Calculated properties

1. WLi$_2$OF$_5$ (Cm): r2SCAN volume 10.5 Å³/atom
2. PbGa$_2$Br$_6$ (R3): SevenNet-0+D3(BJ) (machine-learned potential) volume 32.6 Å³/atom
3. MgNi5 (Cmmm): HSE06 density of states within about 0.2 eV of the Fermi level 0.326 states/eV per atom, spin polarisation near the Fermi level -35.89 %, largest spin moment on one atom 0.863 μB
4. GaCuZr$_6$ (Pm-3): PBEsol lowest optical phonon at the zone centre (negative if imaginary) 110.6 cm⁻¹, electron-phonon coupling constant λ 0.638, electrons' mean free path at 300 K 4.430 nm
5. rock-salt indium phosphide (Fm-3m), -0.75% strain applied along the [111] axis: LDA calculated band gap 0.00 eV; vs lab value: unstrained InP (phase not stated): band gap 1.42 eV (direct, at low temperature)
6. RhSrSi (P4/nmm): optPBE-vdW energy of formation -0.75 eV/atom
7. Cs$_4$SeTe (P4/mmm): PBEsol elastic constant C33 21.18 GPa, elastic constant C44 4.09 GPa, Poisson's ratio (Hill average) 0.329, longitudinal speed of sound in a polycrystal 2.192 km/s, transverse speed of sound in a polycrystal 1.107 km/s, elastic Debye temperature 98.92 K
8. Sc2C (P-3m1), -0.5% biaxial strain in the (0001) plane: r2SCAN volume 17.9 Å³/atom
9. BaMgAl3 (I-4m2), +1% uniaxial strain along [100]: HSE06 lowest optical phonon at the zone centre (negative if imaginary) 109.8 cm⁻¹
10. RbClF2 (R-3m): r2SCAN+D4 static permittivity 5.9
11. BiIn$_4$Sb$_3$S$_4$ (P1): HSE06+D3(BJ) mean electron mass 0.17 m_e
12. Ti2Pd2NiCuZn2 (P-4m2): r2SCAN density of states within about 0.2 eV of the Fermi level 0.726 states/eV per atom
13. Ti2MoNi (P4/mmm): PET-OMAD-S (machine-learned potential) elastic constant C44 37.48 GPa, Poisson's ratio (Hill average) 0.360, longitudinal speed of sound in a polycrystal 5.581 km/s, transverse speed of sound in a polycrystal 2.608 km/s, elastic Debye temperature 360.8 K
14. fluorite ceria, under biaxial strain of +2% in the (001) plane, other dimensions fixed: LAK calculated band gap 1.97 eV; vs lab value: unstrained CeO2 (Fm-3m): band gap 3.2 eV (approximate value)
15. CuAl2-type NiTa$_2$, biaxial ε$_∥$ = -1.5%, (001) plane: EAM (force field) (remark: without LO-TO splitting) top optical phonon 292 cm-1
16. Ag$_4$SiGeSe$_6$ (Cm): HSE06 calculated band gap 0.22 eV
17. Th3P4 (R-3m): PBEsol energy of formation -1.17 eV/atom; vs lab value: Th3P4 (I-43d): formation enthalpy -1140.2 kJ/mol (298 K)
18. MgCaAsCl (R-3m), 3 GPa: DD-r2SCANH calculated band gap 3.37 eV
19. FeB-type titanium monosilicide: r2SCAN energy of formation -0.80 eV/atom; vs lab value: formation enthalpy -145 kJ/mol (direct reaction calorimetry)
20. Pb$_4$MgS$_5$ (Immm): r2SCAN hole mass (harmonic mean over directions) 0.275 m_e
21. CrRbS$_2$ (R3m): PBEsol energy of formation -0.91 eV/atom
22. GaAlZr$_8$ (P4/m): HSE06 elastic constant C33 126.6 GPa, elastic constant C44 57.85 GPa, Poisson's ratio (Hill average) 0.300, longitudinal speed of sound in a polycrystal 4.918 km/s, transverse speed of sound in a polycrystal 2.628 km/s, elastic Debye temperature 314.0 K
23. Hg$_5$S$_3$Te$_2$ (Imm2): r2SCAN density 7.637 g/cm³, mean distance to the nearest neighbour 2.613 Å, lattice constant a 4.370 Å, lattice constant b 21.88 Å, lattice constant c 6.159 Å, mean distance from the Hg site to its 4 nearest neighbours 2.683 Å
24. Co$_2$MnMg (P4/mmm), under biaxial strain of -2.25% in the (001) plane, other dimensions fixed: LDA calculated band gap 0.00 eV